First-principles data

[PET-MAD-S 1.6 (machine-learned potential)] BiAs (space group F-43m): volume = 37.0 Å3/atom
[PET-OMat-S (machine-learned potential)] Na2LiNi3O6 (space group P-1), (010) biaxial strain, ε = -3%: volume = 9.4 Å3/atom
[DFT-PBEsol] Pt2GeSi (space group Pmc21), (001) biaxial strain, ε = -1%: volume = 15.4 Å3/atom
[PBE+U] Lu3Gd2Si3 (space group P63/mcm): volume = 24.0 Å3/atom
[DFT-PBE] K2TaNbO6 (space group Pmm2): volume = 13.2 Å3/atom
[PET-OMAD-S (machine-learned potential)] Ag2SnPbI6 (space group P4/m): volume = 40.1 Å3/atom
[rev-vdW-DF2] MoVS4 (space group P-6m2), [1-100] axis strained uniaxially by -1%: volume = 17.3 Å3/atom
[PET-OMAD-S (machine-learned potential)] ZrMoN2 (space group P-3m1), P-3m1 order with 8% unlike pairs: volume = 10.9 Å3/atom
[DFT-PBEsol] sodium bismuth sulfide (space group R-3m), [11-20] axis strained uniaxially by +3%: volume = 23.8 Å3/atom
[DFT-PBE] indium(III) antimonide (space group R-3m) (remark: doubtful: the k-mesh, or the interpolation on it, may be too coarse): volume = 27.5 Å3/atom [observed: InSb (F-43m): volume = 33.98 Å³/atom (diffraction)]
[WC] WCu5 (space group P6322), at 3 GPa: volume = 12.1 Å3/atom
[DFT (LDA)] TiC (space group P63mc): volume = 11.3 Å3/atom [observed: TiC (Fm-3m): volume = 10.13 Å³/atom (diffraction)]